At the DFT (PBEsol) level, ZrNbO4 in No. 166 (-2.25% uniaxial strain along [11-20]) shows a c of 17.49 Å, a ρ of 6.584 g cm⁻³, an average nearest-neighbor distance ⟨d_NN⟩ of 2.146 Å, a distance from niobium to the closest atom in its first coordination shell of 2.140 Å, a maximum first-shell bond length around niobium of 2.162 Å and a ⟨ε_⊥⟩ of 0.968 %. At the DFT (PBEsol) level, InGaAlP3 in No. 156 (+2% biaxial strain in the (0001) plane) shows a computed VBM–CBM gap of 0.93 eV. At the rigid-ion Morse (force field) level, Mg3Zn4O7 in No. 160 (+1% biaxial strain in the (11-20) plane) shows a strain energy E_s of 1.558 meV atom⁻¹ and a half-trace of the in-plane stress tensor (compression negative) of 2.114 GPa. At the GLLB-SC level, NaLiB2O4 in No. 82 (at 3 GPa) shows a computed E_g^dir of 11.16 eV. According to revPBE, zinc-blende GaAs in No. 216 (-3% uniaxial strain along [111]) (remark: doubtful: the gap is so narrow that the bands may be crossed or inverted) has a computed VBM–CBM gap of 0.14 eV. In the lab, unstrained GaAs (F-43m) shows a band gap of 1.4 eV (300 K). According to PET-OMat-S (machine-learned potential), CoIrSi4 in No. 166 (remark: without LO-TO splitting) has a top zone-centre optical mode of 358 1/cm. At the PBE+D3(BJ) level, Mo2S3Te in No. 44 (-1.6% uniaxial strain along [100]) (remark: doubtful: the gap is so narrow that the bands may be inverted) shows a direction-averaged hole mass m_h (harmonic mean) of 1.480 m_0. According to PET-OMat-S (machine-learned potential), α-Co in No. 194 has a mean atomic volume of 10.8 Å³ per atom. Experimentally, Co (P63/mmc) has a volume of 11.07 Å³/atom (diffraction). At the PET-OMat-S (machine-learned potential) level, Sr3Ni2O5 in No. 71 (-1.2% biaxial strain in the (100) plane) shows a mean atomic volume of 14.0 Å³ per atom. According to DFT (r2SCAN), GeSc2SeTe3 in Imm2 (at 0.5 GPa) has a computed E_g^dir of 0.550 eV. At the DFT (PBEsol) level, InGaP2 in No. 8 (at 1.5 GPa) shows a direction-averaged hole mass m_h (harmonic mean) of 0.180 m_0. At the DFT (r2SCAN) level, Sn2GeSi in No. 160 (at 1 GPa) shows a computed VBM–CBM gap of 0.23 eV. According to DFT (r2SCAN), BaSr3V2O8 in No. 8 has a magnetic moment per atom of 0.00 μB per atom. At the PET-OMat-S (machine-learned potential) level, MgZnSi2O6 in Cm (+2% uniaxial strain along [010]) shows a mean atomic volume of 10.7 Å³ per atom. According to DFT (r2SCAN), VNb2N3 in No. 12 has an electronic DOS in a window of about ±0.4 eV centered on the Fermi energy of 0.548 states/eV per atom. According to CHGNet 0.3.0+D3(BJ) (machine-learned potential), Ga4Al3SbAs6 in No. 160 (at 1.5 GPa) has a mean atomic volume of 22.7 Å³ per atom.